Ti4ZrSr5O15 (R-3m, No. 166), neutral vacant titanium site (site 2 of 2), 25-atom cell; PBE; calculated largest Eg near the Fermi energy 2.322 eV; calculated HOMO-LUMO gap 0.000 eV; vs expt.: SrTi0.8Zr0.2O3 (alloy, Pm-3m): band gap 3.19 eV (nanostructure, UV-visible absorption onset)
ZrTi2N3 (Immm); PBEsol; unit cell dimension a 3.059 Å; unit-cell parameter b 4.350 Å; c lattice constant 9.197 Å; theoretical density 6.214 g/cc; average nearest-neighbor distance 2.120 Å; closest atom–atom distance 2.092 Å
Cs2ZrF6 (P-3m1), (10-10) surface, 16.1 Å film; LDA; average nearest-neighbor distance 2.198 Å; slab thickness between the outermost nuclei 14.02 Å; closest atom–atom distance 1.965 Å
HgCsSb (P63/mmc, No. 194); HSEsol; calculated HOMO-LUMO gap 0.048 eV
NiCo2Rh (Pmm2, No. 25); PBE; V/N 12 Å³/atom
antifluorite dipotassium hexachloroplatinate(110) surface (Fm-3m, No. 225), 13.7 Å film; PBE0@PBE; electron affinity (EA) 4.5 eV
WMoAl10 (P312), neutral Al vacancy (site 4 of 5), 36-atom cell, from the pure elements; PBEsol; energy of formation 2.0 eV
sudburyite (palladium monoantimonide) (P63/mmc, No. 194), (11-20)-oriented surface, 4.1 Å film; SevenNet-0 (machine-learned potential); specific surface energy 0.5 J/m2
MgSiSb2 (Pna21); PBE; V/N 31 Å³/atom
zinc-blende gallium bismide(110) surface, 11.4 Å film; PBE+D3(BJ) (remark: doubtful: it includes the strain energy of another functional's geometry); specific surface energy 0.5 J/m2
ScGaS3 (P3m1), sheet, 2 layers; PBE+D3(BJ); average nearest-neighbor distance 2.350 Å; separation of the outermost nuclei along the surface normal 15.10 Å; mean layer spacing 9.053 Å
GeSiN2O(100) surface (P21, No. 4), 9.7 Å film; PBE; electron affinity (EA) 4.0 eV